DFT results

Compound & Symmetry & Case & Theory & Remark & Result & expt. \\
\hline
Cs$_2$H$_2$Te & C2/c & - & r2SCAN & - & Debye temperature from elastic wave velocities 86.07 K & - \\
WMoP₂Sb₂ & Cm & - & r2SCAN & - & cell volume per atom 18 Å3/atom & - \\
Ga$_4$TeSe$_3$ & R3m & - & SevenNet-0+D3(BJ) (machine-learned potential) & - & G$_{VRH}$ 15.07 GPa; VRH-averaged elastic modulus E 38.69 GPa; Γ-point frequency of the computational cell's topmost phonon branch 277.6 1/cm; configurational energy (Pm ordering taken as zero) -7.894 meV per atom; ν$_H$ 0.284 & - \\
Ga$_4$TeS$_3$ & C2/m & ordering with P1 symmetry, 44% of pairs unlike & rev-vdW-DF2 & - & formation energy per atom -0.6 eV/atom & - \\
Na$_2$HCl & P4/mmm & - & PBEsol & - & Debye temperature from elastic wave velocities 370.5 K & - \\
Sc$_2$Pd$_3$Ag & P4mm & biaxially strained by -1% in the (001) plane & r2SCAN & - & (001) out-of-plane strain 1.143 % & - \\
Mn$_2$Rh$_3$Ge & P$\bar{3}$m1 & - & rVV10 & - & K$_0$ 184 GPa & - \\
MgCd$_2$Y$_3$Au$_2$Ag & Ama2 & - & r2SCAN & - & calculated density 8.287 g cm⁻³; mean nearest-neighbor separation 2.875 Å; cell parameter a 7.967 Å; b lattice parameter 13.27 Å; cell length c 7.715 Å & - \\
ScNiCr2O6 & R3 & -1.2% uniaxial strain along [11-20] & PBEsol & - & D(E) averaged from about 0.2 eV below to about 0.2 eV above E$_F$ 0.499 states/eV per atom; spin polarization around the Fermi energy 99.95 %; largest local magnetic moment (spin contribution) 2.427 Bohr magnetons; ΔE vs. the undeformed cell 0.991 meV per atom; uniaxial tensile stress (negative in compression) -2.626 GPa & - \\
FeCo$_{15}$Ni$_4$ & P4/mmm & - & PET-OMat-S (machine-learned potential) & - & formation energy per atom 0.0 eV/atom & - \\
CH6BF4N3 & R3m & at 2 GPa & GLLB-SC & doubtful & harmonic mean of the directional hole effective masses 4.385 mₑ & - \\
Y$_2$MnZrS$_6$ & R3 & biaxially strained by -0.8% in the (10$\bar{1}$0) plane & PBEsol+DMFT & - & max. long-lived d moment (PM state) 4.748 Bohr magnetons; highest instantaneous on-site magnetic moment of the d electrons 4.775 Bohr magnetons & - \\
InAl$_3$P$_2$SbAs & Cm & - & r²SCAN+D3(BJ) & - & harmonic mean of the directional hole effective masses 0.257 mₑ & - \\
YGaO3 & Imma & - & HSE06 & - & theoretical E$_g$ 5.6 eV & - \\
magnesium cyanamide (MgCN$_2$) & R$\bar{3}$m & -2% [0001] uniaxial strain & B3LYP & - & theoretical E$_g$ 5.7 eV & - \\
Cd$_3$ZnSSe$_3$ & P3m1 & -0.75% [1$\bar{1}$00] uniaxial strain & HSE06 & - & theoretical lowest direct bandgap 1.542 eV; ΔE vs. the undeformed cell 0.289 meV per atom; uniaxial tensile stress (negative in compression) -0.357 GPa & - \\
CO2 & Pnma & at 1 GPa & rVV10 & without LO-TO splitting & highest-frequency Γ mode without LO–TO splitting 2326 1/cm & CO2 (alpha-CO2 (cubic), Pa-3): highest zone-centre phonon = 2344 cm⁻¹ (film, 65 K, infrared transmission spectroscopy) \\
K3Li2Nb5O15 & P4/mbm & - & HSE06 & - & cell volume per atom 13 Å3/atom & - \\
Sc$_2$CuAl$_3$ & P3m1 & at the lattice parameters of Sc$_2$CuGa$_3$ & PBEsol & - & D(E) averaged from about 0.2 eV below to about 0.2 eV above E$_F$ 0.443 states/eV per atom; G$_{VRH}$ 65.94 GPa; VRH-averaged elastic modulus E 163.4 GPa; single-crystal elastic constant C11 215.6 GPa; single-crystal elastic constant C12 89.55 GPa; single-crystal elastic constant C13 66.34 GPa & - \\
RhRu$_6$Pt & P$\bar{6}$m2 & - & PBEsol & - & K$_0$ 336 GPa & - \\
Ti$_2$FeAuCo$_2$Al$_2$ & P$\bar{4}$m2 & - & r2SCAN & not the ground state; doubtful: the cell isn't fully relaxed & D(E) averaged from about 0.2 eV below to about 0.2 eV above E$_F$ 0.438 states/eV per atom; spin polarization around the Fermi energy 58.25 %; largest local magnetic moment (spin contribution) 1.447 Bohr magnetons & - \\
AsSeBr & P6$_3$mc & - & r²SCAN+D4 & - & formation energy per atom -0.4 eV/atom & - \\
IrCo6Ni5 & Cmmm & +4.5% uniaxial strain along [001] & r2SCAN & - & D(E) averaged from about 0.4 eV below to about 0.4 eV above E$_F$ 0.841 states/eV per atom; spin polarization around the Fermi energy -60.01 %; largest local magnetic moment (spin contribution) 2.047 Bohr magnetons; ΔE vs. the undeformed cell 13.22 meV per atom; uniaxial tensile stress (negative in compression) 8.564 GPa & - \\
Mn$_3$Ga$_2$Si & Cmmm & at the lattice parameters of Mn$_3$Al$_2$Si & r2SCAN & - & polycrystalline longitudinal elastic wave velocity v$_l$ 5.730 km s⁻¹; polycrystalline shear wave velocity 3.276 km s⁻¹; Debye temperature from elastic wave velocities 464.4 K & - \\